Simulation summary

HISS run on In₂Ga₅Sb₇ [R3m, #160], neutral V_Ga (site 4 of 5), 42 atoms per supercell (remark: doubtful) finished: M_tot per cell = 0.500 μB, largest local magnetic moment (spin contribution) = 0.098 μB
OFR2 run on VRuCoGa [F-43m] finished: magnetization M = 0.2 μB per atom [experimental value: VRuCoGa (alloy, Pm-3m): saturation moment per atom 0.21 μB (5 K, VSM magnetisation isotherm up to 40 kOe)]
r2SCAN meta-GGA run on InAl₃Sb₄(112̄0) [R3m, #160], 11.1 Å thick film finished: ionisation energy = 5.0 eV
TM run on Hf₂AlN [R3̄m, #166], neutral Alᵢ, pure-element reservoirs, 28-atom supercell (remark: doubtful: it includes the strain energy of another functional's geometry) finished: defect formation enthalpy ΔHf = 2.1 eV
OFR2 run on Ti₂VMo₅N₄ [Pmm2, #25], neutral Vac_N (next to 5 Mo and 1 V), pure-element reservoirs, 24-atom supercell (remark: doubtful: it includes the strain energy of another functional's geometry) finished: defect formation enthalpy ΔHf = 1.6 eV
HSE06 hybrid DFT run on Sr2SbSnP [P-1], Cd substituting for Sb, 1 in 6 finished: computed largest energy gap near the Fermi level = 0.300 eV, computed energy gap between occupied and unoccupied states = 0.300 eV, M_tot per cell = 1 μB
PET-MAD-S 1.6 (machine-learned potential) run on rock-salt scandium monoselenide finished: ΔEf = -1.8 eV/atom
SOGGA run on Ti₂Nb₅Mo(100) [I4/mmm, #139], 6.8 Å thick film finished: work function Φ = 4.6 eV
r2SCAN meta-GGA run on yttrium niobate(010) [P2/c, #13], 5.4 Å thick film finished: ionisation energy = 7.3 eV
vdW-DF3-opt1 run on Ge₈SSe₆Te [P1, #1], neutral V_Se (site 1 of 6), pure-element reservoirs, 32-atom supercell (remark: doubtful: it includes the strain energy of another functional's geometry) finished: defect formation enthalpy ΔHf = 2.2 eV
HSE06 hybrid DFT run on FeAuZn [P4/nmm, #129] finished: magnetization M = 1.0 μB per atom
r2SCAN+D3(BJ) run on arsenic trisulfide [C2/m, #12] finished: density ρ = 3.783 g/cm3, mean nearest-neighbour distance = 2.314 Å, lattice constant a = 13.33 Å, lattice parameter b = 3.551 Å, cell length c = 9.168 Å, β angle of the conventional unit cell = 95.62 ° [experimental value: As2S3 (orpiment, P21/c): density 3.5 g/cm³]
rev-vdW-DF2 run on PdNb₂S₃Se₃ [Cm, #8], isolated sheet, number of layers: 1 (remark: doubtful) finished: work function Φ = 5.4 eV
PET-MAD-S 1.6 (machine-learned potential) run on La₄SnSe₃ [I4/mmm, #139] finished: ΔEf = -1.9 eV/atom
HSE06 hybrid DFT run on AuGa [P6₃/mmc, #194] finished: computed Eg = 0.0 eV [experimental value: AuGa (B31): band gap 0 eV (a metal, no gap)]
rVV10 run on W2TiMoSe8 [Cm], Nb substituting for W (site 2 of 2), 1 in 4 finished: density of states within about 0.4 eV of the Fermi energy = 0.530 states/eV per atom